| Compound | Space group | System | Theory | Remark | Volume [Å³ per atom] | measured |
|---|---|---|---|---|---|---|
| LiSrAs | P63/mmc | - | DFT-HSE06 | - | 24 | LiSrAs (Pnma): volume = 23.13 Å³/atom (295 K, diffraction) |
| LaIr2B2C | I4/mmm | - | DFT-HSE06 | - | 13 | - |
| La2Rh4NiPdB2 | I4/mmm | under uniaxial strain of -1.5% in the [001] direction | MACE-MPA-0 (machine-learned potential) | - | 15 | - |
| indium(I) selenide | P-3m1 | - | DFT-r2SCAN | - | 27 | - |
| chalcopyrite silver indium selenide | I-42d | - | WC | - | 28 | volume = 27.00 Å³/atom (diffraction) |
| ordered In0.2Al0.8Sb | Cm | - | r2SCAN+rVV10+SOC | - | 30 | - |
| LaLuCo2Si2 | Imma | under uniaxial strain of -2.4% in the [100] direction | PET-OMat-S (machine-learned potential) | - | 19 | - |
| magnesium indium selenide | I-42m | - | HISS | - | 28 | - |
| MgRu2Ge2 | I4/mmm | - | LAK | - | 18 | - |
| phosphorus | Amm2 | - | r2SCAN+D4 | - | 21 | P (Cmce): volume = 19.03 Å³/atom (293 K, diffraction) |
| CdSiP2 | Pna21 | - | DFT-PBEsol | - | 21 | - |
| ordered AlAs0.5Sb0.5 | P3m1 | biaxially strained by +0.5% in the (0001) plane | DFT-r2SCAN | - | 26 | - |
| La3AuAl3Si2 | P-62m | - | DFT-PBEsol | - | 22 | - |
| ZnHfN2 | P3m1 | under uniaxial strain of +1.5% in the [0001] direction | DFT-r2SCAN | - | 12 | - |
| Ni2In | Fd-3m | - | optB88-vdW | - | 14 | Ni2In (P63/mmc): volume = 13.56 Å³/atom (diffraction) |
| MoRu4Co | R3 | +1.6% biaxial strain in the (0001) plane | PET-OMat-S (machine-learned potential) | - | 14 | - |
| Ni4MgSb | C2/m | - | DFT-r2SCAN | - | 13 | - |
| lithium hydrogen selenide | Cc | - | DFT-r2SCAN | - | 18 | - |
| ScHf3O2S2 | P3m1 | - | HSE12s | - | 14 | - |
| Hf5Ta3V4 | I4mm | - | HSEsol | - | 18 | - |
| Ga4BP4Sb | R3m | - | DFT (LDA) | - | 19 | - |
| GeSe2 | P-3m1 | - | DFT-HSE06 | doubtful: it relaxed to a cell whose proportions differ from the given one's by over 8% | 26 | - |
| Y6As2PSb3 | C2/m | - | MACE-MPA-0 (machine-learned potential) | - | 27 | - |
| L21 VRu2Ga | - | - | DFT-HSE06 | - | 13 | - |